Simulation summary

At the PBE+rVV10L level, the (100) surface plane of lithium indium oxide (LiInO2) in I4_1/amd (4.3 Å thin film) shows a theoretical electronic band gap of 1.85 eV. Measurements on LiInO2 (I41/amd) find an optical gap of 4.0 eV (from a Tauc plot, at an unstated temperature, by diffuse reflectance, on a powder).
At the PBE level, the (110) surface plane of MgLuLi2 in Fm-3m (7.5 Å thin film) shows a theoretical electronic band gap of 0.00 eV.
At the PBEsol level, scandium aluminate (ScAlO3) in C2/m shows a theoretical electronic band gap of 4.20 eV.
At the LDA level, a two-dimensional (2D) nanosheet of stage-2 LiC12 (1L nanosheet) shows a theoretical electronic band gap of 0.00 eV. When bulk LiC12 (P6/mmm) is measured, the band gap is 0 eV (a metal, no gap).
At the rev-vdW-DF2 level, the (001) surface plane of MgCuAs in P4/nmm (12.5 Å thin film) shows a theoretical electronic band gap of 0.00 eV.
According to WC, a slab model of the (0001) surface of Ag2Cu (≈13-Å-thick layer, film plane {111} in the underlying cubic frame, outermost Ag exchanged for Cd) has a theoretical electronic band gap of 0.00 eV.
According to HSE06, a two-dimensional (2D) nanosheet of GeSb2S2Te2 in R3m (1L nanosheet) has a theoretical electronic band gap of 1.19 eV.
According to HSE06@PBE, the (100) surface plane of InGaPAs in Pmn2_1 (6.2 Å thin film) has a theoretical electronic band gap of 1.15 eV.
At the HSE06@PBE level, CdZnSSe in P3m1 shows a theoretical electronic band gap of 1.43 eV. In experiments on Cd0.5Zn0.5S0.5Se0.5 (wurtzite, P63mc), the band gap is 2.45 eV (film, 300 K, optical transmission).
According to HSEsol, a two-dimensional (2D) nanosheet of antimony selenide (Sb2Se3) has a theoretical electronic band gap of 1.44 eV.
According to PBEsol, the (100) surface of Pd5Cu2 in C2/m (16.4 Å film) has a theoretical electronic band gap of 0.00 eV.
At the PBEsol level, Zr2Si3Ge5 in I-4m2 shows a theoretical electronic band gap of 0.00 eV.
At the HSE06@PBE level, Ba3SrAl2Nb2O12 in I4mm shows a theoretical electronic band gap of 2.43 eV.
According to HSE06, the (11-20) surface plane of Ca2SeTe in R-3m (4.4 Å thin film) has a theoretical electronic band gap of 3.13 eV.
According to PBEsol, KNaPdH4 in I-4m2 has a theoretical electronic band gap of 2.27 eV.
At the HSE06@PBE level, CsRbGeF6 in F-43m shows a theoretical electronic band gap of 8.24 eV.